Relaxed structures from a DFT study of interstitial Fe in Ta3N5 (Cmcm)

They can include metastable forms and reference structures, such as a clean host or a free molecule. Learned potentials proposed many of the starting structures, and made any amorphous part.

A periodic cell (FeN50Ta30, charge +4, atomic moments summing to 3.7 μB), relaxed in r2SCAN with forces of up to 0.30 eV/Å left:
81
Lattice="0 -10.2616 0 0 0 10.2984 -9.6807 -5.1308 0" pbc="T T T"
Ta -7.745 -11.621 0.634
Ta -0.032 -1.358 0.641
N -5.773 -12.277 0.722
N -3.895 -6.99 0.656
Ta -5.909 -6.522 0.745
Ta -1.869 -6.524 0.749
N -2.014 -2.013 0.713
N -9.664 -12.237 0.763
Ta -3.889 -11.519 0.76
N -7.8 -7.108 0.758
N -7.722 -9.783 1.239
N -0.067 -9.781 1.24
N -3.882 -9.68 1.236
N -5.965 -4.657 1.252
N -1.835 -4.657 1.253
Ta -9.677 -13.391 2.596
N -7.755 -12.7 2.576
Ta -7.804 -8.262 2.595
Ta -3.903 -8.187 2.599
N -5.831 -7.536 2.56
N -1.963 -7.53 2.561
Ta -5.847 -3.136 2.608
Ta -1.956 -3.138 2.605
N -3.896 -2.405 2.608
N -0.04 -2.44 2.571
N -7.76 -9.775 3.935
N -3.899 -9.763 3.899
N -0.011 -9.776 3.932
N -5.777 -4.639 3.952
N -1.996 -4.638 3.954
N -5.838 -12.232 4.403
N -7.753 -7.104 4.386
N -3.896 -7.088 4.393
N -0.038 -7.106 4.393
N -1.952 -1.97 4.397
Ta -3.892 -11.679 4.528
Ta -7.773 -11.627 4.537
Ta -0.013 -1.363 4.538
Ta -5.844 -6.467 4.565
Ta -1.946 -6.47 4.566
Ta -3.893 -8.907 5.64
Ta -7.782 -8.898 5.773
Ta -0.001 -8.894 5.773
Ta -5.846 -3.73 5.791
Ta -1.938 -3.733 5.788
N -7.759 -13.411 5.911
N -0.021 -3.15 5.915
N -3.889 -3.114 5.911
N -5.79 -8.301 5.98
N -1.993 -8.298 5.976
N -7.787 -10.737 6.375
N -3.886 -10.708 6.385
N -5.92 -5.595 6.394
N -1.876 -5.594 6.397
N -0.012 -0.477 6.373
N -9.654 -12.985 7.714
Ta -7.744 -12.253 7.723
Ta -3.885 -12.209 7.667
N -7.807 -7.841 7.724
Ta -5.932 -7.159 7.682
Ta -1.842 -7.162 7.68
Ta -0.027 -1.986 7.726
N -5.814 -12.931 7.761
N -1.969 -2.658 7.77
N -3.891 -7.35 7.959
Fe -3.889 -5.593 9.031
N -7.759 -10.754 9.092
N -5.773 -5.609 9.098
N -2.016 -5.608 9.092
N -0.026 -0.492 9.096
N -3.901 -10.817 9.179
N -3.897 -3.686 9.375
N -7.8 -13.42 9.536
N -9.666 -8.295 9.54
N -5.829 -8.295 9.518
N -1.951 -8.281 9.52
Ta -7.745 -8.907 9.685
Ta -3.896 -8.877 9.663
Ta -0.045 -8.905 9.686
Ta -5.933 -3.687 9.737
Ta -1.859 -3.687 9.737

A periodic cell (FeN50Ta30, charge +4, atomic moments summing to 3.7 μB), relaxed in r2SCAN with forces of up to 0.36 eV/Å left:
81
Lattice="0 -10.2616 0 0 0 10.2984 -9.6807 -5.1308 0" pbc="T T T"
Ta -7.905 -11.728 0.565
Ta -3.758 -11.725 0.557
Ta -9.663 -6.486 0.616
Ta -2 -6.485 0.622
N -7.764 -7.136 0.748
N -3.908 -7.131 0.741
Ta -5.83 -6.485 0.701
N -5.832 -11.808 0.838
N -0.086 -7.093 0.769
N -1.901 -1.97 0.772
Fe -5.836 -9.903 0.913
N -5.83 -4.559 1.138
N -7.651 -9.781 1.208
N -4.01 -9.784 1.205
N -0.004 -9.767 1.207
N -1.992 -4.636 1.208
N -7.773 -12.709 2.528
N -3.898 -2.442 2.531
Ta -0.04 -8.267 2.583
Ta -7.832 -8.188 2.627
Ta -3.851 -8.194 2.628
N -5.836 -7.583 2.556
N -1.958 -7.562 2.575
Ta -5.842 -3.124 2.61
Ta -1.965 -3.133 2.585
N -0.036 -2.415 2.584
N -7.812 -9.767 3.895
N -3.852 -9.768 3.896
N -0.046 -9.777 3.927
N -5.84 -4.643 3.898
N -1.933 -4.647 3.925
N -5.838 -12.239 4.371
N -7.772 -7.082 4.377
N -3.898 -7.082 4.374
N -0.023 -7.103 4.379
N -1.97 -1.974 4.383
Ta -7.786 -11.631 4.503
Ta -3.887 -11.635 4.5
Ta -5.833 -6.493 4.51
Ta -1.941 -6.485 4.537
Ta -0.047 -1.357 4.534
Ta -7.773 -8.897 5.735
Ta -3.891 -8.899 5.736
Ta -5.836 -3.712 5.743
Ta -0.029 -8.884 5.762
Ta -1.959 -3.754 5.761
N -7.771 -13.408 5.894
N -5.832 -8.281 5.873
N -1.972 -8.284 5.927
N -0.013 -3.152 5.924
N -3.896 -3.145 5.893
N -7.731 -10.738 6.343
N -3.945 -10.739 6.343
N -5.825 -5.606 6.351
N -1.962 -5.605 6.371
N -0.043 -0.472 6.372
Ta -5.829 -7.095 7.611
N -5.834 -12.97 7.702
Ta -7.768 -12.241 7.685
Ta -3.889 -12.245 7.683
N -0.003 -7.814 7.727
Ta -1.917 -7.123 7.702
N -1.98 -2.687 7.723
Ta -0.06 -1.994 7.696
N -7.737 -7.832 7.756
N -3.926 -7.826 7.754
N -7.925 -10.737 9.061
N -3.733 -10.737 9.059
N -5.848 -5.706 9.086
N -9.653 -5.613 9.062
N -2.004 -5.613 9.064
Ta -7.881 -8.856 9.541
Ta -3.797 -8.859 9.542
N -1.917 -8.283 9.532
Ta -5.841 -3.858 9.546
N -0.074 -3.149 9.528
N -7.728 -13.379 9.589
N -3.942 -3.12 9.581
Ta -0.014 -8.912 9.656
Ta -1.984 -3.779 9.658
N -5.832 -8.523 9.764

A periodic cell (FeN50Ta30, charge +3, atomic moments summing to 4.6 μB), relaxed in r2SCAN with forces of up to 0.23 eV/Å left:
81
Lattice="0 -10.2616 0 0 0 10.2984 -9.6807 -5.1308 0" pbc="T T T"
Ta -7.634 -11.695 0.564
Ta -3.821 -11.644 0.645
Ta -1.967 -6.568 0.566
Ta -9.641 -6.525 0.644
Ta -5.781 -6.515 0.643
N -5.749 -12.227 0.803
N -7.713 -7.145 0.778
N -3.856 -7.094 0.799
N -1.894 -2.017 0.784
N -9.641 -12.058 0.952
N -9.638 -14.898 1.204
N -3.829 -9.79 1.238
N -5.774 -4.66 1.239
N -8.005 -9.796 1.268
N -1.597 -4.666 1.266
Fe -9.648 -10.387 2.208
Ta -9.652 -13.467 2.627
N -7.705 -12.738 2.598
Ta -3.837 -8.28 2.609
Ta -7.696 -8.188 2.627
N -5.771 -7.592 2.6
N -1.903 -7.615 2.594
N -9.645 -7.503 2.6
Ta -5.786 -3.148 2.611
Ta -1.923 -3.054 2.628
N -3.84 -2.45 2.604
N -7.907 -9.807 3.893
N -1.691 -4.677 3.89
N -9.638 -14.936 3.979
N -3.841 -9.799 3.958
N -5.757 -4.669 3.958
N -9.644 -12.224 4.367
N -5.771 -12.244 4.408
N -7.707 -7.128 4.422
N -3.836 -7.113 4.408
N -1.9 -2.002 4.419
Ta -1.905 -6.538 4.55
Ta -7.697 -11.672 4.552
Ta -3.85 -11.648 4.561
Ta -9.64 -6.522 4.577
Ta -5.755 -6.516 4.562
Ta -9.644 -14.048 5.817
Ta -7.712 -8.902 5.794
Ta -3.835 -8.919 5.796
Ta -5.768 -3.787 5.797
Ta -1.892 -3.771 5.795
N -7.71 -13.421 5.925
N -9.642 -8.29 5.943
N -5.773 -8.32 5.932
N -1.891 -8.291 5.926
N -3.828 -3.186 5.929
N -7.664 -10.752 6.375
N -3.825 -10.768 6.403
N -9.649 -5.621 6.419
N -5.78 -5.637 6.402
N -1.947 -5.623 6.372
N -9.64 -12.942 7.746
Ta -7.687 -12.267 7.718
Ta -3.846 -12.295 7.742
N -7.704 -7.883 7.749
Ta -9.635 -7.17 7.738
Ta -5.743 -7.166 7.74
Ta -1.899 -7.135 7.72
N -5.774 -12.981 7.753
N -3.823 -7.85 7.756
N -1.896 -2.756 7.75
N -3.801 -10.764 9.092
N -7.602 -10.738 9.094
N -9.648 -5.613 9.073
N -5.804 -5.633 9.092
N -1.998 -5.608 9.096
N -7.726 -13.388 9.6
N -9.642 -8.258 9.551
N -5.769 -8.314 9.578
N -1.876 -8.258 9.603
N -3.834 -3.182 9.58
Ta -9.646 -14.074 9.658
Ta -7.713 -8.876 9.654
Ta -3.845 -8.923 9.695
Ta -5.766 -3.793 9.699
Ta -1.899 -3.744 9.654

A periodic cell (FeN50Ta30, charge +2, atomic moments summing to 3.8 μB), relaxed in r2SCAN with forces of up to 0.20 eV/Å left:
81
Lattice="0 -10.2616 0 0 0 10.2984 -9.6807 -5.1308 0" pbc="T T T"
Ta -7.716 -11.666 0.612
Ta -3.857 -11.643 0.623
Ta -9.652 -6.507 0.612
Ta -5.778 -6.512 0.627
Ta -1.928 -6.529 0.617
N -9.663 -12.216 0.797
N -5.785 -12.234 0.772
N -7.723 -7.129 0.762
N -3.856 -7.103 0.771
N -1.911 -1.99 0.762
N -9.655 -14.919 1.213
N -3.863 -9.793 1.224
N -5.786 -4.66 1.229
N -7.974 -9.806 1.29
N -1.75 -4.668 1.269
Ta -9.675 -13.431 2.57
N -7.727 -12.715 2.576
Ta -3.861 -8.27 2.576
Ta -7.735 -8.191 2.587
N -5.791 -7.585 2.583
N -1.924 -7.61 2.579
N -9.665 -7.477 2.582
Ta -5.807 -3.131 2.574
Ta -1.932 -3.06 2.557
N -3.855 -2.448 2.575
Fe -9.574 -10.374 2.829
N -7.856 -9.794 3.924
N -3.847 -9.789 3.94
N -5.778 -4.656 3.938
N -1.575 -4.668 3.892
N -9.653 -14.901 3.965
N -9.643 -12.138 4.303
N -5.773 -12.24 4.385
N -7.729 -7.111 4.402
N -3.859 -7.092 4.38
N -1.915 -2.011 4.396
Ta -3.848 -11.643 4.541
Ta -9.659 -6.508 4.545
Ta -5.787 -6.505 4.538
Ta -7.683 -11.667 4.601
Ta -1.94 -6.541 4.569
Ta -9.651 -14.049 5.801
Ta -7.715 -8.883 5.808
Ta -3.848 -8.909 5.776
Ta -5.775 -3.786 5.779
Ta -1.894 -3.748 5.798
N -7.72 -13.41 5.918
N -9.643 -8.263 5.929
N -5.78 -8.308 5.91
N -1.894 -8.26 5.884
N -3.838 -3.177 5.905
N -3.822 -10.756 6.383
N -7.671 -10.738 6.4
N -9.67 -5.602 6.403
N -5.803 -5.631 6.386
N -2.015 -5.607 6.361
N -5.775 -12.973 7.733
N -9.657 -12.935 7.734
Ta -7.699 -12.276 7.747
Ta -3.847 -12.291 7.732
N -7.716 -7.868 7.742
N -3.841 -7.847 7.726
Ta -9.643 -7.157 7.739
Ta -5.762 -7.16 7.74
Ta -1.912 -7.135 7.738
N -1.902 -2.748 7.722
N -3.83 -10.761 9.074
N -7.654 -10.743 9.101
N -9.656 -5.61 9.066
N -5.792 -5.629 9.08
N -1.948 -5.616 9.087
N -9.659 -8.282 9.537
N -1.912 -8.287 9.548
N -7.723 -13.417 9.556
N -5.789 -8.313 9.557
N -3.841 -3.178 9.554
Ta -9.663 -14.034 9.669
Ta -7.735 -8.891 9.686
Ta -3.854 -8.914 9.683
Ta -5.782 -3.779 9.686
Ta -1.909 -3.764 9.674

A periodic cell (FeN50Ta30, charge +2, atomic moments summing to 3.7 μB), relaxed in r2SCAN with forces of up to 0.29 eV/Å left:
81
Lattice="0 -10.2616 0 0 0 10.2984 -9.6807 -5.1308 0" pbc="T T T"
Ta -7.77 -11.639 0.642
Ta -5.8 -6.508 0.643
N -1.95 -1.848 0.616
Ta -3.977 -11.647 0.737
Ta -9.592 -6.517 0.737
Ta -1.944 -6.522 0.66
N -5.857 -12.247 0.779
N -7.72 -7.118 0.783
N -3.875 -7.121 0.788
N -0.023 -7.125 0.781
N -7.775 -9.793 1.244
N -5.823 -4.662 1.243
N -1.946 -4.629 1.222
N -9.623 -14.917 1.257
N -3.972 -9.786 1.259
N -3.871 -2.439 2.547
N -0.032 -2.435 2.549
N -7.761 -12.723 2.598
Ta -7.744 -8.28 2.606
Ta -3.902 -8.263 2.619
Ta -0.016 -8.264 2.613
N -5.825 -7.59 2.6
N -1.951 -7.553 2.598
Ta -5.854 -3.15 2.6
Ta -1.958 -3.137 2.584
N -7.745 -9.802 3.941
N -0.039 -9.795 3.948
N -5.821 -4.67 3.94
N -1.953 -4.649 3.925
N -3.846 -9.796 3.95
N -5.805 -12.255 4.395
N -7.779 -7.125 4.399
N -3.893 -7.114 4.41
N -0.011 -7.115 4.408
N -1.952 -1.987 4.392
Ta -7.747 -11.654 4.552
Ta -3.884 -11.632 4.576
Ta -5.835 -6.521 4.552
Ta -1.949 -6.545 4.553
Ta -0.018 -1.37 4.573
Ta -1.95 -3.789 5.713
Ta -7.748 -8.92 5.786
Ta -3.894 -8.899 5.793
Ta -0.003 -8.902 5.789
Ta -5.83 -3.79 5.781
N -7.756 -13.437 5.918
N -5.818 -8.307 5.915
N -1.945 -8.281 5.918
N -3.87 -3.19 5.96
N -0.026 -3.189 5.958
N -7.755 -10.766 6.389
N -3.929 -10.759 6.396
N -9.665 -5.628 6.395
N -5.838 -5.634 6.389
N -1.948 -5.611 6.387
N -5.861 -13.007 7.738
Ta -7.761 -12.294 7.739
Ta -3.947 -12.323 7.729
N -7.713 -7.881 7.732
N -3.876 -7.857 7.742
N -0.019 -7.858 7.746
Ta -9.617 -7.19 7.724
Ta -5.802 -7.162 7.738
Ta -1.942 -7.158 7.727
N -1.946 -2.483 7.846
Fe -1.948 -11.071 9.111
N -7.758 -10.767 9.093
N -3.892 -10.737 9.089
N -5.811 -5.636 9.093
N -1.945 -5.639 9.09
N -0.004 -0.476 9.087
N -7.755 -13.429 9.56
N -9.677 -8.306 9.554
N -5.826 -8.289 9.56
N -1.953 -8.323 9.568
N -3.899 -3.185 9.554
Ta -9.662 -13.984 9.725
Ta -7.763 -8.922 9.694
Ta -3.929 -8.854 9.731
Ta -5.825 -3.791 9.687
Ta -1.952 -3.807 9.681

A periodic cell (FeN50Ta30, charge +1, atomic moments summing to 2.9 μB), relaxed in r2SCAN with forces of up to 0.21 eV/Å left:
81
Lattice="0 -10.2616 0 0 0 10.2984 -9.6807 -5.1308 0" pbc="T T T"
Ta -7.728 -11.671 0.61
Ta -3.848 -11.668 0.611
Ta -9.663 -6.52 0.603
Ta -5.791 -6.52 0.604
Ta -1.926 -6.535 0.61
N -9.667 -12.255 0.745
N -5.794 -12.257 0.748
N -7.731 -7.119 0.762
N -3.865 -7.135 0.759
N -1.916 -2.004 0.76
N -9.639 -14.938 1.214
N -7.733 -9.79 1.222
N -3.838 -9.815 1.222
N -5.822 -4.675 1.215
N -1.939 -4.684 1.222
Ta -9.674 -13.399 2.546
N -7.734 -12.706 2.556
Ta -7.74 -8.274 2.577
Ta -3.843 -8.289 2.557
N -9.67 -7.589 2.591
N -5.797 -7.59 2.59
N -1.918 -7.594 2.562
Ta -1.957 -3.16 2.559
Ta -5.809 -3.137 2.55
N -3.866 -2.465 2.563
N -7.725 -9.786 3.912
N -3.866 -9.806 3.919
N -0.051 -9.799 3.9
N -5.735 -4.667 3.904
N -1.915 -4.675 3.919
N -9.658 -12.264 4.374
N -5.807 -12.265 4.378
N -3.829 -7.133 4.374
N -7.733 -7.048 4.446
Ta -5.715 -6.523 4.436
N -1.954 -2 4.379
Ta -0.064 -1.394 4.433
Ta -3.877 -11.652 4.524
Ta -7.73 -11.644 4.526
Ta -1.902 -6.522 4.526
Ta -7.736 -8.89 5.748
Ta -0.004 -8.891 5.74
Ta -5.781 -3.757 5.746
Ta -3.863 -8.927 5.766
Ta -1.926 -3.797 5.77
N -7.732 -13.44 5.885
N -5.778 -8.318 5.904
N -1.915 -8.312 5.898
N -3.863 -3.186 5.899
N -0.002 -3.193 5.905
Fe -7.72 -6.104 6.336
N -7.734 -10.76 6.364
N -3.863 -10.777 6.366
N -9.646 -5.64 6.364
N -5.793 -5.635 6.369
N -1.921 -5.647 6.367
N -9.655 -12.998 7.714
N -5.802 -12.995 7.711
Ta -7.723 -12.284 7.711
N -3.816 -7.895 7.724
N -7.725 -7.713 7.69
Ta -1.903 -7.18 7.718
N -1.957 -2.759 7.722
Ta -3.863 -2.048 7.716
Ta -5.733 -7.204 7.761
Ta -0.028 -2.075 7.759
N -7.727 -10.754 9.065
N -3.849 -10.78 9.067
N -5.767 -5.644 9.069
N -1.931 -5.647 9.067
N -0.015 -0.514 9.068
N -7.729 -13.43 9.537
N -9.668 -8.339 9.531
N -5.788 -8.34 9.534
N -1.911 -8.321 9.541
N -3.867 -3.189 9.54
Ta -9.667 -14.044 9.668
Ta -7.731 -8.925 9.713
Ta -3.842 -8.934 9.675
Ta -5.801 -3.782 9.671
Ta -1.941 -3.802 9.675

A periodic cell (FeN50Ta30, charge +1, atomic moments summing to 2.9 μB), relaxed in r2SCAN with forces of up to 0.26 eV/Å left:
81
Lattice="0 -10.2616 0 0 0 10.2984 -9.6807 -5.1308 0" pbc="T T T"
Ta -7.742 -11.646 0.6
Ta -3.883 -11.631 0.592
Ta -5.804 -6.502 0.589
Ta -1.944 -6.508 0.596
Ta 0.001 -1.355 0.58
N -5.812 -12.234 0.726
N -7.751 -7.102 0.729
N -3.88 -7.101 0.73
N -0.009 -7.106 0.711
N -1.939 -1.97 0.729
N -7.83 -9.787 1.225
N -3.894 -9.783 1.195
N -0.008 -9.775 1.191
N -5.804 -4.654 1.194
N -1.874 -4.652 1.228
N -7.739 -12.719 2.538
Ta -3.886 -8.253 2.543
Ta -7.748 -8.198 2.535
Ta -0.014 -8.24 2.535
N -5.814 -7.561 2.545
N -1.954 -7.591 2.543
Ta -5.824 -3.126 2.542
Ta -1.961 -3.059 2.53
N -3.886 -2.421 2.539
N -0.009 -2.402 2.551
Fe -0.008 -5.22 3.238
N -7.864 -9.777 3.888
N -3.882 -9.778 3.904
N 0 -9.763 3.914
N -5.799 -4.652 3.903
N -1.81 -4.641 3.891
N 0 -7.028 4.317
N -5.797 -12.245 4.357
N -7.758 -7.103 4.362
N -3.894 -7.103 4.354
N -1.943 -1.97 4.357
Ta -3.874 -11.627 4.504
Ta -5.82 -6.502 4.503
Ta -0.008 -1.365 4.507
Ta -7.714 -11.666 4.563
Ta -1.972 -6.538 4.555
Ta -3.883 -8.9 5.748
Ta -0.004 -8.914 5.747
Ta -5.807 -3.772 5.743
Ta -7.745 -8.878 5.775
Ta -1.949 -3.749 5.775
N -7.748 -13.413 5.887
N -5.815 -8.302 5.879
N -1.935 -8.28 5.881
N -3.871 -3.169 5.882
N -0.003 -3.142 5.888
N -3.866 -10.749 6.349
N -5.833 -5.621 6.348
N -7.708 -10.738 6.362
N -1.991 -5.606 6.358
N -0.012 -0.471 6.362
N -5.804 -12.963 7.7
Ta -7.733 -12.277 7.721
Ta -3.872 -12.277 7.706
N -7.75 -7.847 7.694
N -3.879 -7.834 7.696
N -0.002 -7.811 7.704
Ta -9.676 -7.15 7.709
Ta -5.798 -7.15 7.704
Ta -1.934 -7.145 7.716
N -1.936 -2.717 7.699
N -3.87 -10.748 9.042
N -5.81 -5.619 9.044
N -0.001 -0.48 9.04
N -7.731 -10.744 9.059
N -1.952 -5.614 9.057
N -7.744 -13.426 9.514
N -5.819 -8.301 9.514
N -1.946 -8.293 9.511
N -3.869 -3.168 9.518
N -0.004 -3.16 9.509
Ta -0.008 -8.885 9.642
Ta -5.809 -3.766 9.649
Ta -7.757 -8.894 9.658
Ta -3.887 -8.898 9.653
Ta -1.938 -3.763 9.655

A periodic cell (FeN50Ta30, charge +2, atomic moments summing to 3.8 μB), relaxed in r2SCAN with forces of up to 0.17 eV/Å left:
81
Lattice="0 -10.2616 0 0 0 10.2984 -9.6807 -5.1308 0" pbc="T T T"
Ta -7.737 -11.658 0.596
Ta -3.891 -11.634 0.594
Ta -5.797 -6.504 0.592
Ta -1.948 -6.525 0.599
Ta -0.001 -1.385 0.585
N -5.815 -12.234 0.736
N -7.749 -7.115 0.741
N -3.88 -7.098 0.738
N -1.945 -1.984 0.743
N -0.007 -7.081 0.783
N -7.929 -9.797 1.25
N -3.894 -9.785 1.196
N -0.007 -9.797 1.192
N -5.809 -4.657 1.196
N -1.77 -4.665 1.252
N -7.744 -12.753 2.542
Ta -3.877 -8.266 2.549
Ta -0.019 -8.314 2.536
Ta -7.726 -8.177 2.55
N -1.956 -7.63 2.546
Ta -5.844 -3.139 2.549
Ta -1.993 -3.041 2.545
N -3.895 -2.427 2.549
N -5.809 -7.568 2.552
N -0.009 -2.428 2.565
Fe -0.005 -5.142 2.804
N -9.677 -14.891 3.946
N -7.915 -9.773 3.892
N -3.885 -9.778 3.916
N -5.801 -4.649 3.914
N -1.75 -4.64 3.892
N -0.004 -6.945 4.227
N -5.812 -12.227 4.357
N -7.75 -7.098 4.366
N -3.885 -7.088 4.356
N -1.95 -1.97 4.36
Ta -7.722 -11.65 4.545
Ta -3.888 -11.626 4.517
Ta -5.807 -6.497 4.519
Ta -1.967 -6.523 4.537
Ta -0.006 -1.38 4.514
Ta -7.746 -8.874 5.775
Ta -3.874 -8.898 5.753
Ta -0.004 -8.926 5.787
Ta -5.815 -3.769 5.75
Ta -1.944 -3.745 5.775
N -7.764 -13.389 5.869
N -5.808 -8.299 5.88
N -1.918 -8.254 5.86
N -3.876 -3.164 5.881
N -0.002 -3.122 5.887
N -7.695 -10.731 6.358
N -3.859 -10.745 6.361
N -5.836 -5.616 6.36
N -2.003 -5.602 6.353
N -0.014 -0.475 6.38
N -5.81 -12.968 7.702
Ta -7.731 -12.264 7.715
Ta -3.874 -12.283 7.709
N -7.747 -7.86 7.707
N -3.869 -7.835 7.7
N -0.001 -7.811 7.711
Ta -9.672 -7.16 7.713
Ta -5.792 -7.152 7.71
Ta -1.933 -7.131 7.714
N -1.935 -2.735 7.707
N -3.866 -10.753 9.047
N -5.813 -5.622 9.048
N -0.002 -0.486 9.046
N -7.709 -10.743 9.069
N -1.975 -5.613 9.07
N -7.755 -13.414 9.526
N -5.815 -8.305 9.525
N -1.933 -8.283 9.525
N -3.872 -3.172 9.528
N -0.004 -3.153 9.519
Ta -0.007 -8.906 9.645
Ta -7.756 -8.892 9.661
Ta -3.879 -8.902 9.654
Ta -5.815 -3.77 9.655
Ta -1.94 -3.761 9.657

A periodic cell (FeN50Ta30, charge +2, atomic moments summing to 3.7 μB), relaxed in r2SCAN with forces of up to 0.30 eV/Å left:
81
Lattice="0 -10.2616 0 0 0 10.2984 -9.6807 -5.1308 0" pbc="T T T"
Ta -7.744 -11.613 0.633
N -3.896 -6.948 0.598
Ta -0.032 -1.354 0.636
Ta -3.888 -11.626 0.652
Ta -5.92 -6.491 0.73
Ta -1.857 -6.496 0.728
N -9.665 -12.225 0.775
N -5.82 -12.229 0.78
N -7.799 -7.097 0.769
N -1.966 -1.97 0.773
N -7.767 -9.769 1.237
N -0.035 -9.77 1.236
N -3.891 -9.733 1.214
N -1.886 -4.632 1.248
N -5.916 -4.631 1.253
N -5.814 -7.546 2.539
N -1.978 -7.544 2.538
N -7.768 -12.698 2.593
Ta -7.797 -8.258 2.593
Ta -0.005 -8.256 2.599
Ta -3.902 -8.249 2.583
Ta -5.845 -3.107 2.612
Ta -1.96 -3.109 2.605
N -3.895 -2.398 2.589
N -0.023 -2.436 2.589
N -7.763 -9.778 3.934
N -3.896 -9.756 3.917
N -0.008 -9.778 3.933
N -5.787 -4.641 3.942
N -1.984 -4.64 3.94
N -5.836 -12.22 4.403
N -7.748 -7.099 4.386
N -3.895 -7.095 4.386
N -0.043 -7.101 4.389
N -1.954 -1.959 4.399
Ta -3.892 -11.654 4.548
Ta -7.778 -11.63 4.543
Ta -0.009 -1.368 4.544
Ta -5.827 -6.476 4.567
Ta -1.962 -6.476 4.566
Ta -3.893 -8.895 5.706
Ta -7.773 -8.897 5.775
Ta -0.011 -8.898 5.777
Ta -5.839 -3.745 5.785
Ta -1.946 -3.745 5.78
N -7.762 -13.414 5.906
N -0.019 -3.151 5.908
N -3.89 -3.125 5.909
N -5.814 -8.297 5.954
N -1.97 -8.297 5.95
N -7.781 -10.741 6.381
N -3.892 -10.718 6.379
N -5.872 -5.603 6.387
N -1.928 -5.603 6.386
N -0.018 -0.481 6.381
N -9.656 -12.988 7.724
N -5.819 -12.965 7.734
Ta -7.747 -12.269 7.729
Ta -3.885 -12.263 7.721
N -7.804 -7.853 7.731
Ta -5.89 -7.166 7.721
Ta -1.878 -7.166 7.717
N -1.964 -2.703 7.736
Ta -0.024 -2.009 7.731
N -3.888 -7.591 7.837
N -7.753 -10.744 9.085
N -3.887 -10.745 9.081
Fe -3.891 -5.914 9.107
N -5.838 -5.583 9.081
N -1.944 -5.583 9.076
N -0.021 -0.483 9.085
N -5.842 -8.293 9.545
N -1.938 -8.281 9.546
N -7.77 -13.397 9.552
N -3.896 -3.169 9.56
N -0.017 -3.144 9.552
Ta -7.769 -8.897 9.68
Ta -3.897 -8.914 9.674
Ta -0.024 -8.9 9.686
Ta -5.874 -3.7 9.724
Ta -1.923 -3.7 9.716

A periodic cell (FeN50Ta30, charge +3, atomic moments summing to 4.6 μB), relaxed in r2SCAN with forces of up to 0.26 eV/Å left:
81
Lattice="0 -10.2616 0 0 0 10.2984 -9.6807 -5.1308 0" pbc="T T T"
Ta -7.738 -11.659 0.599
Ta -3.889 -11.636 0.594
Ta -5.796 -6.504 0.588
Ta -1.948 -6.527 0.599
Ta -0.001 -1.378 0.573
N -5.814 -12.232 0.739
N -7.748 -7.118 0.726
N -3.878 -7.099 0.74
N -1.941 -1.986 0.73
N -0.007 -7.088 0.777
N -3.892 -9.786 1.195
N -0.006 -9.796 1.18
N -5.807 -4.657 1.195
N -7.956 -9.793 1.261
N -1.744 -4.663 1.261
N -7.748 -12.726 2.55
Ta -3.883 -8.268 2.54
Ta -0.015 -8.323 2.522
Ta -7.739 -8.174 2.524
N -5.814 -7.579 2.549
Ta -5.83 -3.136 2.538
Ta -1.966 -3.042 2.52
N -3.882 -2.435 2.544
N -1.947 -7.6 2.557
N -0.006 -2.36 2.554
Fe -0.002 -5.238 2.951
N -8.046 -9.783 3.885
N -3.864 -9.776 3.915
N -1.634 -4.652 3.886
N -5.811 -4.647 3.913
N -9.673 -14.882 3.952
N -0.004 -6.912 4.196
N -5.794 -12.213 4.344
N -7.758 -7.134 4.371
N -3.901 -7.081 4.35
N -1.938 -2.004 4.364
Ta -3.867 -11.631 4.508
Ta -5.825 -6.5 4.51
Ta -0.006 -1.38 4.508
Ta -7.678 -11.682 4.589
Ta -2.012 -6.554 4.581
Ta -7.755 -8.857 5.797
Ta -3.886 -8.909 5.755
Ta -0.007 -8.934 5.793
N -1.916 -8.243 5.846
Ta -5.807 -3.78 5.751
Ta -1.94 -3.731 5.795
N -7.769 -13.375 5.851
N -5.811 -8.301 5.875
N -3.877 -3.166 5.873
N -0.004 -3.11 5.901
N -3.848 -10.75 6.357
N -7.644 -10.723 6.353
N -5.855 -5.619 6.356
N -2.049 -5.594 6.351
N -0.021 -0.47 6.383
N -5.817 -12.97 7.697
Ta -7.73 -12.253 7.729
Ta -3.888 -12.282 7.71
N -7.747 -7.867 7.702
N -3.865 -7.837 7.693
N -0.001 -7.797 7.707
Ta -9.678 -7.155 7.717
Ta -5.786 -7.153 7.712
Ta -1.94 -7.122 7.729
N -1.939 -2.743 7.702
N -3.863 -10.755 9.045
N -5.82 -5.624 9.045
N -0.003 -0.476 9.037
N -7.702 -10.74 9.073
N -1.979 -5.61 9.073
N -7.753 -13.408 9.527
N -5.817 -8.307 9.519
N -1.937 -8.279 9.524
N -3.871 -3.174 9.526
N -0.004 -3.151 9.507
Ta -0.007 -8.896 9.635
Ta -7.759 -8.89 9.657
Ta -3.882 -8.907 9.652
Ta -5.812 -3.773 9.653
Ta -1.938 -3.758 9.653
